| Formula | Symmetry | System | Functional | Remark | Result | measured |
|---|---|---|---|---|---|---|
| Ti<sub>2</sub>GaP<sub>3</sub> | P-6m2, #187 | - | DFT-LDA | doubtful: the cell is unstable against strain in DFT | single-crystal elastic constant C11 196.1 GPa; single-crystal elastic constant C12 62.16 GPa; single-crystal elastic constant C13 102.5 GPa; single-crystal elastic constant C33 189.3 GPa; single-crystal elastic constant C44 -31.05 GPa | - |
| Sn<sub>2</sub>CSiO<sub>8</sub> | C2, #5 | +3% (100) biaxial strain, out-of-plane dimension fixed | HSE06@PBE | - | theoretical energy band gap 4.20 eV | - |
| InScO<sub>3</sub> | R32, #155 | - | MACE-MPA-0 (machine-learned potential) | - | wavenumber of the lowest-lying optical phonon at the Brillouin zone centre (negative if imaginary) 147.2 1/cm | - |
| CsCl-type RuNb | - | - | PET-OMat-S (machine-learned potential) | - | atomic volume 16.1 A^3/atom | volume 16.14 Å³/atom (diffraction) |
| Ba<sub>3</sub>In<sub>2</sub>O<sub>6</sub> | I4/mmm, #139 | [001] axis strained uniaxially by +1.2% | HSE06 hybrid DFT | - | theoretical energy band gap 2.31 eV | unstrained Ba3In2O6 (tetragonal, I4/mmm): band gap 2.8 eV (powder) |
| TiNbO<sub>4</sub> | Pmma, #51 | - | MACE-MPA-0 (machine-learned potential) | - | formation enthalpy -2.86 eV atom⁻¹ | - |
| TaWCo<sub>6</sub> | P-6m2, #187 | -1% (10-10) biaxial strain | MACE-MPA-0 (machine-learned potential) | - | atomic volume 11.8 A^3/atom | - |
| InGa<sub>4</sub>As<sub>5</sub> | Imm2, #44 | -1% (001) biaxial strain | PET-OMat-S+D3(BJ) (machine-learned potential) | - | atomic volume 23.8 A^3/atom | - |
| Sr<sub>2</sub>MnCoO<sub>6</sub> | P4/mmm, #123 | - | DFT (PBEsol) | - | atomic volume 10.8 A^3/atom | - |
| Ga<sub>5</sub>In<sub>3</sub>N<sub>8</sub> | P3m1, #156 | - | DFT (PBE) | - | single-crystal elastic constant C13 80.93 GPa; single-crystal elastic constant C33 304.5 GPa; single-crystal elastic constant C44 63.62 GPa; Poisson's ratio from the Hill-averaged bulk and shear moduli 0.279; calculated Vickers hardness (empirical relation) 11.47 GPa; aggregate compressional wave velocity V<sub>P</sub> 6.287 km/s | - |
| TiMoN | I-4m2, #119 | +1.6% (001) biaxial strain | r2SCAN meta-GGA | - | atomic volume 12.1 A^3/atom | - |
| Nb<sub>2</sub>WMoS<sub>6</sub>Se<sub>2</sub> | - | 2D sheet, biaxial in-plane strain ε = +1.5% | DFT (PBEsol) | - | nearest-neighbor distance averaged over all atoms 2.439 Å; thickness d from the bottommost to the topmost atom 3.231 Å; minimum first-shell coordination distance d<sub>min</sub> of S 2.406 Å; maximum first-shell S–neighbour separation r<sub>max</sub> 2.468 Å | - |
| KTaO<sub>3</sub> | Pm-3m, #221 | -2% (001) biaxial strain | SevenNet-l3i5 (machine-learned potential) | - | wavenumber of the lowest-lying optical phonon at the Brillouin zone centre (negative if imaginary) -154.9 1/cm | - |
| SrAl2HfO6 | Imm2 | -0.8% biaxial strain in the (001) plane | DFT (PBE) | - | unit-cell parameter a 5.334 Å; lattice constant b 7.449 Å; lattice constant c 5.273 Å; ρ<sub>calc</sub> 6.595 g/cm3; nearest-neighbor distance averaged over all atoms 1.964 Å; minimum first-shell coordination distance d<sub>min</sub> of Sr 2.315 Å | - |
| PtNi<sub>3</sub>Si<sub>4</sub> | R3, #146 | external pressure of 6 GPa | PET-OMAD-S (machine-learned potential) | - | atomic volume 11.7 A^3/atom | - |
| GaSb | P4/mmm, #123 | - | SCAN | - | formation enthalpy 0.21 eV atom⁻¹ | GaSb (F-43m): formation enthalpy -43.9 kJ/mol (298 K) |
| Zr<sub>3</sub>Hf<sub>2</sub>O<sub>10</sub> | C2/m, #12 | using the Zr<sub>3</sub>Ti<sub>2</sub>O<sub>10</sub> cell parameters | DFT (PBEsol) | - | theoretical energy band gap 3.40 eV | - |
| NiAs-type PtSn | P63/mmc | - | rev-vdW-DF2 | - | atomic volume 21.3 A^3/atom | volume 19.81 Å³/atom (diffraction) |
| Hf2ZrMoC4 | C2/m | +3% shear strain between [100] and [010] | SevenNet-0 (machine-learned potential) | - | energy difference ΔE with respect to the unstrained lattice 5.977 meV/atom; shear stress τ 5.272 GPa | - |
| stishovite (SiO<sub>2</sub>) | P4<sub>2</sub>/mnm, #136 | - | HSE06@PBE | - | theoretical minimum direct energy gap 7.639 eV | optical gap 8.75 eV (single crystal, 290 K, optical absorption threshold) |
| BP | F-43m, #216 | using the BAs cell parameters | DFT (PBE) | - | theoretical minimum direct energy gap 3.242 eV | BP (F-43m): smallest direct gap 4.25 eV (film, photo- and electroreflectance) |
| Ge3Si3N8 | R-3m | on the lattice of Hf3Si3N8 | DFT (PBE) | - | theoretical minimum direct energy gap 1.156 eV | - |
| MoSTe | - | 2D sheet, uniaxial ε = +1% along the shortest lattice translation | LDA (VWN) | - | m<sub>e</sub>* 0.65 m_0 | - |
| Ti<sub>2</sub>PtNiSi<sub>2</sub> | Pmn2<sub>1</sub>, #31 | - | DFT (PBEsol) | - | maximum first-shell Ni–neighbour separation r<sub>max</sub> 2.885 Å | - |